Task: estimate the HSEsol result for TiZnLa₂O₆ (P2₁/c, #14).
Answer: theoretical least direct gap 4.71 eV, theoretical band gap with spin-orbit coupling 4.71 eV, density 6.74 g/cm³ and energy above competing phases -4 meV/atom
Experimentally, it has a band gap of 3.9 eV (powder, diffuse reflectance).

Task: estimate the HSE06 result for Zn₂GeTe₄ (I4̄2m, #121).
Answer: theoretical least direct gap 1.81 eV, density 5.40 g/cm³ and energy above competing phases 20 meV/atom

Task: estimate the HSE06 result for ZnK₂Br₄ (P2₁/m, #11).
Answer: theoretical least direct gap 4.96 eV

Q: What does HSE06 give for BeCdS₂ (Pna2₁, #33)?
A: The theoretical least direct gap is 3.60 eV.

Q: What does HSE06 give for VTaI₆ (R3, #146)?
A: The theoretical least direct gap is 1.17 eV and the theoretical band gap with spin-orbit coupling is 1.05 eV.

Q: What does r2SCAN give for GeSiO₄ (I4̄, #82)?
A: The theoretical least direct gap is 5.57 eV.

Q: What does HSE06 give for MgSHI (P6₃mc, #186)?
A: The theoretical least direct gap is 4.40 eV.

Q: What does HSE06 give for WYO₄Br (P1̄, #2)?
A: The theoretical least direct gap is 4.12 eV, the theoretical band gap with spin-orbit coupling is 3.82 eV, the density is 5.46 g/cm³ and the energy above competing phases is 14 meV/atom.

Q: What does HSE06 give for Ge₂As₂Te₅ (P3̄m1, #164)?
A: The theoretical least direct gap is 0.59 eV.

Q: What does HSE06 give for Ga₂Te₃ (Cc, #9)?
A: The theoretical least direct gap is 1.41 eV and the theoretical band gap with spin-orbit coupling is 1.20 eV.
Experiment gives Ga2Te3 (sphalerite, F-43m) a band gap of 1.35 eV (298 K).

Task: estimate the HSE06 result for Nb₂Mg₂O₇ (C2/m, #12).
Answer: theoretical least direct gap 5.13 eV

Task: estimate the r2SCAN+U result for Ni₅O₈ (R3̄m, #166).
Answer: theoretical least direct gap 1.36 eV

Q: What does HSE06+D3 give for In(CH₂N₂)(CH₃PO₃N₂)(CH₅PO₃N₂)₂(OH)·2H₂O (P1, #1)?
A: The theoretical least direct gap is 5.33 eV, the theoretical band gap with spin-orbit coupling is 5.30 eV, the density is 2.18 g/cm³ and the energy above competing phases is 185 meV/atom.

Task: estimate the HSE06 result for GaSr₆N₅ (P6₃/mcm, #193).
Answer: theoretical least direct gap 1.18 eV, theoretical band gap with spin-orbit coupling 1.18 eV, density 4.43 g/cm³ and energy above competing phases -1 meV/atom

Q: What does HSE06 give for Li2TeCl6 (P-31m)?
A: The theoretical least direct gap is 3.42 eV.

Task: estimate the HSE06 result for TaCuRb₂S₄ (Fddd, #70).
Answer: theoretical least direct gap 3.59 eV and theoretical band gap with spin-orbit coupling 3.39 eV